At the GGA-PBEsol level, a (10-10) surface slab of SrAl (approximately 12 Å thick) shows a work function of 2.80 eV. According to optB86b-vdW, the (010) surface of Sn3Si6C [Imm2] (5.9 Å slab) (remark: doubtful: it includes the strain energy of another functional's geometry) has a surface energy of 1.08 J/m2. At the GGA-PBEsol level, GaAl2B2P3N2 [Imm2] shows a volume of 12.9 Å³/atom. According to WC, CsBr3 [R-3m] (remark: doubtful: it includes the strain energy of another functional's geometry) has a formation energy of -1.11 eV/atom. Measurements on CsBr3 (Pnma) find a formation enthalpy of -432.6 kJ/mol (298.15 K, National Bureau of Standards evaluation of measurements). According to HSE06 hybrid DFT, Pt substituting for Ag in Mg4PdAg2 [R-3m] (1 in 8) has a density of states within about 0.4 eV of the Fermi level of 0.296 states/eV per atom. According to HSE06 hybrid DFT, HfGe3Si2N8 [R3m] has a calculated widest gap near the Fermi level of 3.047 eV and a calculated gap between filled and empty levels of 3.047 eV. According to r2SCAN meta-GGA, a neutral Ru vacancy in Ba3Ru2O7 [I4/mmm] (24-atom cell) has a density of states within about 0.4 eV of the Fermi level of 0.227 states/eV per atom, a spin polarisation near the Fermi level of 64.86 %, a net spin moment of the cell of 6.835 μB and a largest spin moment on one atom of 1.522 μB. At the GGA-PBEsol level, BaCa2MgSe4 [Cmcm] shows a formation energy of -1.81 eV/atom. At the r2SCAN+SOC level, the (001) surface of Fe4Pt3Pd2 [C2/m] (7.7 Å film) shows a surface energy of 2.05 J/m2. According to r2SCAN+SOC, a Na_W center in WRh3 [P6_3/mmc] (1 out of 6) has a substitution energy of 1.80 eV. According to DFT-LDA, a Cd_Y center in M'-YTaO4 (1 out of 4) has a net spin moment of the cell of 0.967 μB and a largest spin moment on one atom of 0.131 μB. According to HSE06 hybrid DFT, the (10-10) surface of Ti2NSb [P6_3/mmc] (13.9 Å slab) has a work function of 3.46 eV.